Compound, Symmetry, observed, Theory, V/N [Å3/atom]
CsNb3O8, Cmcm, -, HSE06 hybrid DFT, 16.4
Ba4Ge2LiN5O, "P-1, no. 2", -, r2SCAN meta-GGA, 18.3
HfSe4Sn, "P-3m1, no. 164", -, HSE06+D3, 24.2
CrMnNbO6, "P42nm, no. 102", -, r2SCAN+U, 10.3
CaGe, Pnma, -, r2SCAN meta-GGA, 24.6
CrB-type SrGe, Cmcm, volume 28.46 Å³/atom (diffraction), r2SCAN+rVV10, 28.4
Ca2PbGe2SiO9, P-1, -, r2SCAN meta-GGA, 13.8
Au2InNa3O4, "I222, no. 23", -, r2SCAN meta-GGA, 16.9